DFT results

At the MACE-MPA-0 (machine-learned potential) level, MoSn2 (P6222) shows a Hill shear modulus of 50.13 GPa, a Young's modulus (Voigt–Reuss–Hill average) of 128.0 GPa, an elastic stiffness c11 of 141.3 GPa, an elastic stiffness c12 of 43.95 GPa, an elastic stiffness c13 of 74.35 GPa and an elastic stiffness c33 of 234.8 GPa.
At the MACE-MPA-0 (machine-learned potential) level, Al3As2Sb (I-4m2) shows a lowest optical phonon frequency at Γ (imaginary shown as negative) of 76.78 cm⁻¹.
At the AM05 level, PbSiGe2 (P-4m2, #115) (+1% axial strain in the [110] direction) shows an energy relative to the unstrained structure of 0.489 meV/atom and an axial stress under uniaxial loading (tensile positive) of 0.614 GPa.
According to PBE, cubic PbVO3 (Pm-3m) (at 12 GPa) has a density of states N(E) averaged over approximately E_F ± 0.2 eV of 0.349 states/eV per atom and a spin polarization near the Fermi level of 17.23 %.
According to EAM (force field), AgAuPt2 (P2/m, #10) (strained +5.4% in shear between [010] and [001]) has an energy relative to the unstrained structure of 7.458 meV/atom and a shearing stress of 2.815 GPa.
At the rigid-ion Morse (force field) level, Co2CaSrO4 (I4/mmm, #139) (-0.75% (110) biaxial strain) (remark: doubtful: it relaxed to a cell whose proportions differ from the given one's by over 8%) shows an energy relative to the unstrained structure of 0.763 meV/atom and a mean biaxial stress (tension positive) of -1.262 GPa.
According to PBE, GaCuSiO4 (Cc, #9) (-0.5% (001) biaxial strain) has a conduction-band effective mass of 1.42 m_e.
According to PBE, Ge9Si5 (R3m) (-1.6% biaxial strain in the (0001) plane) has an energy relative to the unstrained structure of 6.553 meV/atom and a mean biaxial stress (tension positive) of -2.997 GPa.
According to PBE, AlGaCO (P63mc, #186) (with the lattice vectors of InAlCO) has a calculated minimum direct band gap of 0.231 eV.
According to PBEsol, B2AsSb (R3m, #160) has a conduction-band effective mass of 0.30 m_e.
At the PBE level, Cu3TeS3Cl (R3m) (-0.8% biaxial strain in the (0001) plane) shows an a-axis length of 7.378 angstrom, a unit-cell parameter c of 10.39 angstrom, a crystal density of 4.575 g/cm³, an average nearest-neighbor distance of 2.328 angstrom, a shortest S–X distance (X in the first shell) of 2.289 angstrom and a maximum distance from S to its first-shell neighbors of 2.437 angstrom. Experimentally, unstrained Cu3TeS3Cl (R3m) has a = 7.35, c = 10.387 Å (diffraction).
At the PBE level, Ba2ZrTiO6 (P4/mmm) (-1% uniaxial strain along [110]) shows a cell volume per atom of 14.1 A^3/atom.
According to PET-OMAD-S (machine-learned potential), SnPbBa2O6 (P4/mmm, #123) (+1.5% (001) biaxial strain) has an energy relative to the unstrained structure of 5.485 meV/atom and a mean biaxial stress (tension positive) of 3.790 GPa.
At the GW (G₀W₀@PBE) level, SiSe2 (P3121) shows a calculated minimum direct band gap of 2.545 eV.
At the PBEsol level, GaIn3P2As2 (Cm, #8) (+1% axial strain in the [010] direction) shows a cell volume per atom of 25.5 A^3/atom.
At the PBE level, LiBa2V2Ge (Fddd) shows a magnetization M of 0.00 μ_B/atom.
At the r2SCAN level, Th2Sn (I4/mcm) (on the lattice of Th2Ge) (remark: without LO-TO splitting) shows an ω_max(Γ) of 191 cm⁻¹.
According to PBE, AgCuAl (Imm2) (+2% uniaxial strain along [001]) has a cell volume per atom of 14.8 A^3/atom.
According to PW91, GaIn2P2Sb (I4mm, #107) (remark: doubtful: it includes the strain energy of another functional's geometry) has a ΔE_f of 0.10 eV atom⁻¹.
At the HSEsol level, ZnSc2SiO6 (P21/c, #14) (strained +1.5% in shear between [100] and [010]) shows a calculated minimum direct band gap of 6.274 eV.
At the PET-OMat-S (machine-learned potential) level, AlIn3NSb3 (Pmm2, #25) (+0.5% (001) biaxial strain) shows a cell volume per atom of 28.9 A^3/atom.
According to SCAN, cubic BAs (F-43m, #216) (+1% (001) biaxial strain) has a cell volume per atom of 13.8 A^3/atom. Experimentally, unstrained BAs (F-43m) has a volume of 13.63 Å³/atom (diffraction).
At the PET-MAD-S 1.6 (machine-learned potential) level, Hf2CSn MAX phase (P63/mmc) shows a cell volume per atom of 17.3 A^3/atom.
According to SevenNet-l3i5 (machine-learned potential), Cd2ZnTe3 (I-4m2) has an elastic stiffness c44 of 20.03 GPa, a Poisson's ratio (Voigt–Reuss–Hill average) of 0.334, a v_L (polycrystal) of 3.211 km/s, a transverse acoustic velocity v_T in polycrystalline form of 1.604 km/s and an elastic Debye temperature θ_D of 165.3 K.
At the AM05 level, an ultrathin sheet of NbS2 shows an E_vac − E_F of 6.08 eV.
According to r2SCAN, BiHo (Fm-3m, #225) (remark: not the ground state) has a density of states N(E) averaged over approximately E_F ± 0.2 eV of 0.668 states/eV per atom, a ⟨v_F⟩ of 1.109 10⁵ m/s, a spin polarization near the Fermi level of -75.08 % and a largest on-site spin moment of 3.799 Bohr magnetons. In experiments on BiHo (Fm-3m), the ordered moment is 10.3 μB (tetragonally distorted rock-salt, antiferromagnetic, single crystal, for Ho, single-crystal neutron diffraction refinement).
According to GFN1-xTB (tight binding), ordered WS0.75Se1.25 (Pm, #6) (strained +2.4% in shear between [010] and [001]) (remark: doubtful) has a conduction-band effective mass of 0.65 m_e.
At the EAM (force field) level, Cu4AuPd3 (Pmm2, #25) (-1% axial strain in the [001] direction) shows a cell volume per atom of 13.7 A^3/atom.
According to PBEsol, GeSiCSn (Pmn21, #31) (+2% axial strain in the [001] direction) has an energy relative to the unstrained structure of 2.641 meV/atom and an axial stress under uniaxial loading (tensile positive) of 2.418 GPa.
According to PBEsol, SrFe2ZrO6 (Imm2) (+1% biaxial strain in the (001) plane) has a cell volume per atom of 10.9 A^3/atom.
At the PBEsol level, rhombohedral MnLaO3 (antiferromagnetic order between adjacent (0001) planes) shows a cell volume per atom of 11.6 A^3/atom. Measurements on MnLaO3 (R-3c) find a volume of 11.80 Å³/atom (diffraction).
At the r2SCAN+D3(BJ) level, WTa2C3 (Cmcm, #63) (remark: doubtful: it includes the strain energy of another functional's geometry) shows a ΔE_f of -0.42 eV atom⁻¹.